Computed values

r2SCAN+D3(BJ)-ATM gives monoclinic NbVO₅ (010) (Cm) (7.4 Å thick film) an electron affinity of 4.97 eV.
Measurements on CdSe (hexagonal, P63mc) find an electron affinity of 4.95 eV. r²SCAN gives hexagonal CdSe (112̄0) (P6₃/mmc) (10.2 Å thick film) an electron affinity of 4.74 eV.
PBE predicts that an atomically thin sheet of orthorhombic BAs (Fmm2) (3 layers thick) has an electron affinity of 4.34 eV.
PBE+D3(BJ) gives an atomically thin sheet of monoclinic As₂Te₃ (C2/m) (2 layers thick) an electron affinity of 4.17 eV.
WC predicts that a (100) film of Mg5ZnO6 (about 13 Å thick, with Cd for the outermost Mg) has an electron affinity of 4.27 eV.
LDA predicts that a sheet of alpha-PbO (P4/nmm) (1 layer) has an electron affinity of 2.40 eV.
PBE gives trigonal In₆AsP₂Sb₃ (101̄0) (P31m) (20.1 Å thick film) an electron affinity of 4.39 eV.
HSEsol gives tetragonal CdSiBi₂ (110) (I4̄2d) (9.2 Å thick film) an electron affinity of 4.12 eV.
PBEsol gives xenotime YPO₄ (110) (I4₁/amd) (12.2 Å thick film) an electron affinity of 2.49 eV.
In experiments on the (10-10) surface of GaN (P63mc), the electron affinity is 4.06 eV ((10-10) face, scanning tunnelling spectroscopy in vacuum). PBE+D3 gives the (10-10) surface of wurtzite GaN (P63mc) (11.2 Å film) an electron affinity of 4.03 eV.
revPBE+D3 predicts that rhombohedral ordered CdS₀.₆Se₀.₄ (112̄0) (R3m) (4.3 Å thick film) has an electron affinity of 3.54 eV.
r2SCAN+D3(BJ) predicts that an atomically thin sheet of monoclinic WMoS₂Se₂ (Pm) (1 layer thick) (remark: doubtful) has an electron affinity of 4.36 eV.
vdW-DF-cx predicts that a sheet of Sb2Te3 (R-3m) (3 layers) has an electron affinity of 4.30 eV.
r²SCAN predicts that orthorhombic InBAlAs₃ (100) (Imm2) (3.8 Å thick film) has an electron affinity of 3.84 eV.
PBE predicts that tetragonal SrCaTi₂O₆ (100) (I4̄2m) (8.1 Å thick film) has an electron affinity of 3.49 eV.
HSE06@PBE predicts that an atomically thin sheet of rhombohedral Sn₃S₂Se₄ (R3) (1 layer thick) (remark: doubtful) has an electron affinity of 5.11 eV.
LAK gives rhombohedral AlBAs₂ (112̄0) (R3m) (9.1 Å thick film) an electron affinity of 4.37 eV.
r²SCAN gives the (11-20) surface of InAl2N3 (P3m1) (6.5 Å film) an electron affinity of 3.86 eV.
Experimentally, GeSe (Pnma) has an electron affinity of 4.27 eV (ionisation energy less the band gap). PBE0@PBE predicts that an atomically thin sheet of alpha-GeSe (Pnma) (2 layers thick) has an electron affinity of 3.13 eV.
HSE06@PBE gives zinc-blende Si₀.₅Ge₀.₅ (110) (film thickness: 3.9 Å, termination: H) an electron affinity of 2.53 eV.
r²SCAN gives α-Li₂O (111) (8.0 Å thick film) an electron affinity of 0.74 eV.
PBE0@PBE gives the (100) surface of Si3GeSn2 (I-4m2) (8.3 Å film, hydrogen-capped) an electron affinity of 3.01 eV.
WC gives rhombohedral GeSiCSn (112̄0) (R3m) (7.4 Å thick film) an electron affinity of 4.34 eV.
HSE06 predicts that the (11-20) surface of hexagonal diamond Si (P63/mmc) (11.4 Å film, hydrogen-capped) has an electron affinity of 3.27 eV.
PBEsol gives an atomically thin sheet of Hg₆Si₂O₇ an electron affinity of 3.57 eV.
As measured, In2O3 (Ia-3) has an electron affinity of 4.5 eV. revPBE+D3(BJ) gives rhombohedral In₂O₃ (0001) (9.7 Å thick film) an electron affinity of 4.91 eV.
HSE06@PBE predicts that the (010) surface of TeO2 (P212121) (9.9 Å film) has an electron affinity of 2.35 eV.
PBEsol gives the (11-20) surface of Cd2SSe (P3m1) (4.2 Å film) an electron affinity of 3.77 eV.
HSE06 predicts that an atomically thin sheet of Al₃InGa₂TeSe₅ (remark: doubtful) has an electron affinity of 3.58 eV.
rev-vdW-DF2 gives an atomically thin sheet of trigonal TiAsCl (P3m1) (2 layers thick) (remark: doubtful) an electron affinity of 4.69 eV.
PBEsol+D3 predicts that an atomically thin sheet of monoclinic ordered Cd₀.₅Hg₀.₅Br₂ (C2/m) (1 layer thick) has an electron affinity of 4.77 eV.
HSE06@PBE gives beta-NaFeO2-type ZnGeN₂ (100) (8.3 Å thick film) an electron affinity of 4.21 eV.